Task: estimate the GGA-PBEsol result for TaTiN (P4/nmm, tetragonal) ((100)-plane biaxial strain: -1%).
Answer: N(E) within ~0.2 eV of E<sub>F</sub> 0.988 states/eV per atom

Q: What does PET-OMat-S (machine-learned potential) give for Mg<sub>3</sub>Cd<sub>2</sub>Zn<sub>3</sub>Te<sub>8</sub> (Cmm2, orthorhombic)?
A: The arithmetic mean of the Voigt and Reuss shear moduli is 15.32 GPa, the E<sub>Hill</sub> is 40.37 GPa, the polycrystalline Poisson's ratio ν (Hill average) is 0.317, the polycrystalline P-wave velocity is 3.467 km s⁻¹, the polycrystalline transverse sound velocity is 1.794 km s⁻¹ and the Debye temperature Θ<sub>D</sub> from the average sound velocity is 186.4 K.

Task: estimate the GGA-PBEsol result for MnSO4 (F-43m) (at 1.5 GPa).
Answer: total magnetic moment per atom 0.83 μB/atom

Q: What does SevenNet-l3i5 (machine-learned potential) give for CuIn<sub>2</sub>Al<sub>3</sub>O<sub>8</sub> (Cm, monoclinic)?
A: The V/N is 11.4 Å³/atom.

Task: estimate the rev-vdW-DF2 result for NbTaTi<sub>2</sub>Si<sub>4</sub> (Pmmm, orthorhombic).
Answer: enthalpy of formation -0.43 eV per atom

Task: estimate the GGA-PBEsol result for Hf<sub>2</sub>Zr<sub>3</sub>NbN<sub>6</sub> (P3m1, trigonal) (sheared by +3.6% between the [1-100] and [0001] axes).
Answer: mean distance to the closest neighbouring atom 2.212 angstrom, d<sub>min</sub>(Hf–first shell) 2.193 angstrom and longest Hf–neighbour distance in the first coordination sphere 2.345 angstrom

Task: estimate the GGA-PBEsol result for thortveitite-type magnesium diarsenate (-0.8% axial strain in the [100] direction).
Answer: longest Mg–neighbour distance in the first coordination sphere 2.151 angstrom and mean ε<sub>trans</sub> 0.257 %

Task: estimate the PET-OMat-S (machine-learned potential) result for Mg3Sb2 (P-3m1).
Answer: lowest ω<sub>opt</sub>(Γ) (< 0 if imaginary) 71.43 cm⁻¹

Task: estimate the PBE+U result for Na2NiGaF7 (Imma).
Answer: lattice parameter a 7.253 angstrom, unit-cell parameter b 10.35 angstrom and lattice parameter c 7.529 angstrom
Measurements on it find a = 7.181, b = 10.243, c = 7.426 Å (powder, on the paper's own axes).

Q: What does GGA-PBE give for Ta<sub>2</sub>NbCN<sub>2</sub> (Pm, monoclinic) (+2.25% axial strain in the [010] direction)?
A: The N(E) within ~0.2 eV of E<sub>F</sub> is 0.232 states/eV per atom, the strain energy E<sub>s</sub> is 10.48 meV atom⁻¹ and the stress along the uniaxial loading direction (positive for tension) is 12.45 GPa.

Q: What does r²SCAN give for 2H-tungsten(IV) selenide (P6<sub>3</sub>/mmc, hexagonal) ((0001)-plane biaxial strain: +0.75%)?
A: The theoretical bandgap energy is 1.08 eV.
Experiment gives unstrained WSe2 (P63/mmc) a band gap of 1.16 eV (single crystal, indirect, photocurrent spectroscopy).

Q: What does GGA-PBEsol give for MgHgIn4S8 (F-43m)?
A: The V/N is 22.6 Å³/atom.